Computed values

orthorhombic RbCuZrS3 (Cmcm), structure from r2SCAN relaxation
functional: DD-RSH-CAM with spin-orbit coupling
calculated minimum direct band gap: 1.96 eV
measured: band gap 1.44 eV (diffuse reflectance)

molybdite (MoO3), lattice parameters and atomic positions from r2SCAN+rVV10
functional: r2SCAN+rVV10 with independent particles and HSE06's gap, where absorption reaches 1 per μm
remark: by direct transitions alone, 1.01 eV above the indirect gap
calculated Eg,opt: 4.29 eV
measured: band gap 2.8 eV (powder, diffuse reflectance)

monoclinic La2O2(SO4) (C2/c)
functional: r2SCAN
energy required to separate the solid into free neutral atoms: 6.05 eV per atom

rock-salt SnTe (Fm-3m)
functional: vdW-DF-cx
lattice constant a: 6.311 Å
measured: a = 6.313 Å (300 K)

orthorhombic La3Ni (Pnma)
functional: PBEsol
lattice constant a: 7.015 Å
b lattice parameter: 9.993 Å
c lattice constant: 6.455 Å

CsCl-type ScIr
functional: PET-MAD (a learned potential that was trained on r2SCAN), at its own relaxed structure and not DFT's
average volume per atom: 16.6 Å3/atom
measured: volume 16.48 Å³/atom (diffraction)

rhombohedral InF3 (R-3c), structure from r2SCAN relaxation
functional: DD-RSH-CAM with spin-orbit coupling
calculated minimum direct band gap: 10.40 eV
measured: band gap 8.2 eV

Ca3Fe2Si3O12 (Ia-3d)
functional: r2SCAN+U
ΔHf: -2.97 eV per atom
measured: formation enthalpy -5775 kJ/mol (andradite, 298 K)

orthorhombic CsLu7S11 (Cmce)
functional: r2SCANh
ΔHf: -2.35 eV per atom

orthorhombic MoI2 (Cmce)
functional: vdW-DF2
lattice constant a: 16.449 Å
b lattice parameter: 13.083 Å
c lattice constant: 13.105 Å
measured: a = 15.803, b = 12.562, c = 12.562 Å (diffraction, on the paper's own axes)

Ba3P3O10Cl (Pca21), on the r2SCAN structure
functional: mTASK
calculated band gap: 8.93 eV

B2 RuAl
functional: AM05
net magnetic moment μ: 0.00 μB per atom